Computed values

Task: estimate the HSE06@PBE result for alpha-PbO2-type O2Sn (1 0 0) (7.2 Å thin film).
Answer: calculated VBM–CBM gap 2.69 eV
Measurements on O2Sn (Pbcn) find a band gap of 3.79 eV (film, (100) face, optical transmittance).

Task: estimate the r²SCAN result for the Hf_Ta defect in C15 Laves phase TaV2 (1 of 8 replaced).
Answer: energy of substitution 0.64 eV

Q: What does r²SCAN give for the (110) surface of CsKS [F-43m] (10.9 Å film)?
A: The calculated VBM–CBM gap is 2.22 eV.

Q: What does GGA-PBE give for the Al_Sn defect in berndtite (S2Sn) [P-3m1] (doped with 11.1% aluminum and biaxially strained by -2.4% in the (0001) plane) (remark: doubtful)?
A: The calculated largest E_g near the Fermi energy is 1.308 eV.
Experimentally, undoped S2Sn (P-3m1) has a band gap of 2.17 eV.

Task: estimate the GGA-PBEsol result for CdHgS2 [Pmn2_1].
Answer: V/N 25.1 Å³ per atom

Task: estimate the HSE result for O4TiZr (1 0 0) [P2_1] (9.9 Å thin film).
Answer: calculated smallest direct gap 4.054 eV
Measurements on bulk O4TiZr (alloy, Pbcn) find a band gap of 3.65 eV (diffuse reflectance at room temperature).

Task: estimate the DFT-LDA result for a neutral Se vacancy (next to 3 W) in WMoSe4 [P-6m2] (24-atom cell, from the pure elements) (remark: doubtful: it includes the strain energy of another functional's geometry).
Answer: defect formation enthalpy ΔH_f 3.43 eV

Q: What does GGA-PBEsol give for a neutral Ti-on-Si antisite in BaTiSi3O9 [P-6c2] (28-atom cell, from the pure elements)?
A: The defect formation enthalpy ΔH_f is -0.05 eV.

Q: What does r²SCAN give for the (110) surface of L10 AuCu [P4/mmm] (12.0 Å film)?
A: The electronic density of states near the Fermi level (within about 0.2 eV) is 0.320 states/eV per atom.

Q: What does MACE-MPA-0 (machine-learned potential) give for SbAsTa2O8 [P1]?
A: The Voigt–Reuss–Hill shear modulus is 44.52 GPa, the E_VRH is 112.0 GPa, the max. Γ phonon freq. (computed cell) is 772.7 cm^-1, the excess enthalpy over a mechanical mixture of Pc AsTaO4 and Pc SbTaO4 is 0.515 meV/atom, the ν_H is 0.258 and the polycrystalline P-wave velocity is 4.447 km/s.

Q: What does r²SCAN give for AlGa3In4O12 [R3] (remark: doubtful: it includes the strain energy of another functional's geometry)?
A: The excess enthalpy over a mechanical mixture of R3c InAlO3 and R3c InGaO3 is 3.213 meV/atom.

Task: estimate the GGA-PBEsol result for AlInO3 (1 0 0) [C2/m] (18.9 Å thin film).
Answer: EA 4.14 eV

Task: estimate the GGA-PBEsol result for L12 MnNi3 (1 1 1) (4.0 Å thin film).
Answer: avg. NN distance r_NN 2.416 Å, film thickness (nucleus to nucleus) 2.212 Å and shortest nearest-neighbor distance 2.394 Å

Q: What does GGA-PBEsol give for Cu3S2Se2Ta [Cmm2]?
A: The V/N is 21.0 Å³ per atom.

Q: What does GGA-PBE give for the (11-20) surface of PdTeSe [P3m1] (5.8 Å film) (remark: doubtful: it includes the strain energy of another functional's geometry)?
A: The surface formation energy is 0.57 J m-2.

Task: estimate the GGA-PBEsol result for the Ga_Ge defect in tetragonal GeO2 (1 of 8 replaced).
Answer: energy of substitution 1.30 eV